At the TASK level, tetragonal BeMnTe2 in I-42d (remark: not the ground state) shows a net magnetic moment of 1.25 μB per atom.
According to LDA, tetragonal CuAuSn in I4/mmm (+2% (001) biaxial strain) has a volume of 17.6 Å³ per atom.
At the HSE06 level, orthorhombic Zn3STe2 in C222 (-2.25% (001) biaxial strain) shows a volume of 22.6 Å³ per atom.
At the rSCAN level, Ca2AuO2Cl in R-3m (+1% biaxial strain in the (0001) plane) (remark: doubtful) shows a hole mass (harmonic mean over directions) of 7.284 m_e.
At the PET-MAD-S 1.6 (machine-learned potential) level, Ba3MoSe6 in C2/m (remark: doubtful: it relaxed to a cell whose proportions differ from the given one's by over 8%) shows a volume of 31.7 Å³ per atom.
According to r2SCAN+rVV10, GeC in P63/mmc (-3.6% uniaxial strain along [0001], other dimensions held) has a lowest optical phonon at the zone centre (negative if imaginary) of 52.89 cm⁻¹.
At the PBEsol level, tetragonal Y6Al3O2 in I4/mmm (using the Y6In3O2 cell parameters) shows an elastic constant C33 of 81.40 GPa, an elastic constant C44 of 21.96 GPa, a Poisson's ratio (Hill average) of 0.281, a longitudinal speed of sound in a polycrystal of 4.864 km/s, a transverse speed of sound in a polycrystal of 2.685 km/s and an elastic Debye temperature of 309.7 K.
At the HSE06 level, trigonal ordered Cd0.375Zn0.625S0.5Se0.5 in P3m1 shows a lattice constant a of 4.038 Å, a lattice constant c of 26.71 Å, a density of 4.879 g/cm³, a mean distance to the nearest neighbour of 2.446 Å, a shortest distance from Zn to its first shell of neighbours of 2.339 Å and a longest distance from Zn to its first shell of neighbours of 2.473 Å.
In experiments on unstrained PdTe2 (P-3m1), the band gap is 0 eV (a metal, no gap). At the OFR2 level, CdI2-type palladium ditelluride (sheared by +1.5% between the [0001] and [1-100] axes) shows a theoretical band gap of 0.00 eV.
According to PET-MAD-S 1.6 (machine-learned potential), anti-Ruddlesden–Popper Ca4As2O (+1.5% (100) biaxial strain) has an energy relative to the unstrained cell of 4.483 meV/atom and a mean in-plane stress, positive in tension of 2.050 GPa.
At the r2SCAN level, monoclinic ordered CdTe0.5S0.25Se0.25 in Cm shows a hole mass (harmonic mean over directions) of 0.287 m_e.
At the GW (G0W0 from r2SCAN) level, C4H12CuN2O4 in P21/c (at 0.5 GPa) shows a theoretical band gap of 5.01 eV.